PBE0 gives orthorhombic beryllium silicon nitride a bulk modulus of 240 GPa.

When Ba2YCu3O7 (Pmmm) is measured, the bulk modulus is 72.5 GPa (200 K, bulk YBCO with microcracks). rev-vdW-DF2 predicts that Y-123 (yttrium barium copper oxide) has a bulk modulus of 123 GPa.

r2SCAN+rVV10 predicts that orthorhombic perovskite terbium orthoferrite (remark: 4f levels left out) has a computed energy band gap of 1.63 eV.

BLYP gives cubic europium [Im$\bar{3}$m, No. 229] (remark: in its own antiferromagnetic order) a net magnetization of 0.00 Bohr magnetons per atom.

Measurements on HgF (I4/mmm) find a = 3.66, c = 10.9 Å (calomel type (D3_1)). r2SCAN+D3 gives tetragonal mercurous fluoride [I4/mmm, No. 139] a length of lattice vector a of 3.626 Å and a lattice parameter c of 10.989 Å.

Measurements on K2Se (Fm-3m) find a volume of 37.69 Å³/atom (diffraction). PBE0 gives antifluorite potassium selenide a cell volume per atom of 38.1 A^3/atom.

When CaMgSi2O6 (C2/c) is measured, the bulk modulus is 113 GPa (clinopyroxene, 298 K, adiabatic). r2SCAN, Reuss's bound, as under hydrostatic pressure predicts that clinopyroxene calcium magnesium metasilicate has a bulk modulus of 112 GPa.

As measured, SmScO3 (Pnma) has a band gap of 5.55 eV (film, ellipsometry). G0W0@r2SCAN predicts that SmScO3 [Pnma] (on the r2SCAN structure) (remark: 4f levels left out) has a computed energy band gap of 7.01 eV.

When PrLuSe3 (Cmcm) is measured, a = 4.005, b = 12.996, c = 9.865 Å (single crystal, 193 K, single-crystal X-ray diffraction, on the paper's own axes). optB88-vdW gives orthorhombic praseodymium lutetium selenide (PrLuSe$_3$) [Cmcm, No. 63] a length of lattice vector a of 4.043 Å, a cell parameter along the b axis of 13.108 Å and a lattice parameter c of 9.983 Å.

r2SCAN+rVV10 gives hexagonal Pr$_3$Ga$_3$Ge$_2$O$_{10}$S$_3$ [P$\bar{6}$2c, No. 190] a length of lattice vector a of 10.055 Å and a lattice parameter c of 7.390 Å.

In the lab, MgF2 (P42/mnm) shows a refractive index of 1.38 (tetragonal, anisotropic) and a size of the birefringence of 0.012 (single crystal, at 589.3 nm). DFT (LDA) predicts that tetragonal magnesium fluoride (remark: of the electrons alone, at long wavelengths) has a refr. index of 1.43 and a birefringence magnitude of 0.0132.

In experiments on CrF3 (R-3c), a = 4.989, c = 13.219 Å (VF3 type). r2SCANh predicts that rhombohedral chromium(III) fluoride [R$\bar{3}$c, No. 167] has a length of lattice vector a of 4.945 Å and a lattice parameter c of 13.235 Å.

When Fe3Al (Fm-3m) is measured, the C44 is 138 GPa (sound velocities). optB88-vdW predicts that cubic triiron aluminide [Fm$\bar{3}$m, No. 225] has an elastic tensor component C$_{33}$ of 215 GPa, an elastic tensor component C$_{44}$ of 137 GPa and an elastic tensor component C$_{66}$ of 137 GPa.

Measurements on RbCu2VS4 (Ama2) find a band gap of 1.45 eV (optical measurement). an optimally tuned hybrid with spin-orbit coupling gives orthorhombic rubidium copper vanadium sulfide (RbCu$_2$VS$_4$) [Ama2, No. 40] (at the r²SCAN equilibrium geometry) a computed smallest direct gap of 2.62 eV.

Experiment gives SrWO4 (I41/a) a static permittivity of 7.9 (ceramic, microwave frequency). HSE06+D3 predicts that scheelite strontium tungstate has a static dielectric constant ε$_0$ of 8.7.

When MgFe2O4 (spinel, Fd-3m) is measured, the saturation moment per atom is 0.157 μB (0 K). HSE06+D3 gives inverse spinel magnesium ferrite [Imma, No. 74] (remark: D3 may have made this false) a net magnetization of 0.00 Bohr magnetons per atom.

r2SCAN+rVV10 predicts that monoclinic lithium trivanadate [P2$_1$/m, No. 11] (remark: without LO-TO splitting) has a top zone-centre optical mode of 1065 cm-1.

HSEsol gives diyttrium carbide electride [R$\bar{3}$m, No. 166] a ΔH$_f$ of -0.39 eV/atom.

Measurements on NbPt3 (P21/m) find a volume of 15.35 Å³/atom (diffraction). DFT (LDA) gives beta-NbPt$_3$ a cell volume per atom of 15.1 A^3/atom.

In the lab, YbVO4 (I41/amd) shows a band gap of 3.79 eV (optical absorption). r2SCANh gives tetragonal ytterbium orthovanadate [I4$_1$/amd, No. 141] a computed energy band gap of 3.17 eV.

When AgGaTe2 (I-42d) is measured, the formation enthalpy is -140.2 kJ/mol. revPBE predicts that chalcopyrite silver gallium telluride has a ΔH$_f$ of -0.32 eV/atom.

When AlN (P63mc) is measured, the zone-centre LO phonon is 912 cm⁻¹ (hexagonal, single crystal, E1, infrared spectroscopy). DFT-r2SCAN gives wurtzite aluminum nitride [P6$_3$mc, No. 186] a highest zone-centre mode frequency (LO/TO splitting included) of 924 cm-1.

In the lab, V2O3 (R-3c) shows a shear modulus of 81.2 GPa (α-Al2O3 type (trigonal), single crystal, 298 K, Hill average, ultrasonic pulse), a Poisson's ratio of 0.294 (α-Al2O3 type (trigonal), single crystal, 298 K, Hill average, ultrasonic pulse), a C11 of 216 GPa (trigonal, single crystal, 293 K, ultrasonic), a C12 of 71 GPa (trigonal, single crystal, 293 K, ultrasonic) and a C13 of 148 GPa (trigonal, single crystal, 293 K, ultrasonic). r2SCAN+rVV10 gives corundum-type vanadium sesquioxide an effective isotropic shear modulus μ of 92.3 GPa, an E$_{iso}$ of 242 GPa, a Poisson's ratio (polycrystalline average) of 0.309, an elastic tensor component C$_{11}$ of 311 GPa, an elastic tensor component C$_{12}$ of 127 GPa and an elastic tensor component C$_{13}$ of 167 GPa.

Experimentally, NdGaO3 (Pnma) has a Debye temperature of 514.2 K (77 K, from elastic constants, ultrasonic elastic constants). r2SCANh predicts that NdGaO3 [Pnma] has a θ$_D$ of 517 K.

Experimentally, VOCl (Pmmn) has an ordered moment of 1.48 μB (orthorhombic, for V, 4 K). vdW-DF3-opt2 predicts that orthorhombic vanadium(III) oxychloride [Pmmn, No. 59] has a μ$_{spin}$(V) of 1.16 μB.

Experiment gives Sn3N4 (Fd-3m) a band gap of 1.6 eV (powder, soft X-ray absorption and emission spectroscopy). DD-RSH-CAM with spin-orbit coupling predicts that gamma-tin nitride (at the r²SCAN equilibrium geometry) has a computed smallest direct gap of 1.66 eV.

When GdAlO3 (Pnma) is measured, the formation enthalpy is -1785 kJ/mol, or -3.7001 eV/atom (perovskite, 298 K). LAK gives GdAlO3 perovskite [Pnma] a ΔH$_f$ of -3.53 eV/atom.

Experimentally, MgAg (Pm-3m) has a formation enthalpy of -37 kJ/mol, or -0.19 eV/atom. PBE+D3 gives beta′-MgAg a ΔH$_f$ of -0.27 eV/atom.

r2SCAN+D4 predicts that sanbornite (barium disilicate) has a computed smallest direct gap of 5.71 eV.

When PrScO3 (Pnma) is measured, a = 5.78, b = 8.024, c = 5.607 Å (orthorhombic perovskite, Pnma setting, powder X-ray diffraction, on the paper's own axes). vdW-DF2 gives perovskite praseodymium scandate a length of lattice vector a of 5.935 Å, a cell parameter along the b axis of 8.223 Å and a lattice parameter c of 5.725 Å.

r2SCAN with its own U and V predicts that inverse spinel cobalt gallate [Imma, No. 74] (r2SCAN+U relaxed structure) has a μ$_{spin}$(Co) of 2.64 μB.

AM05 predicts that delafossite CuInO2 [R-3m] has a computed energy band gap of 0.41 eV.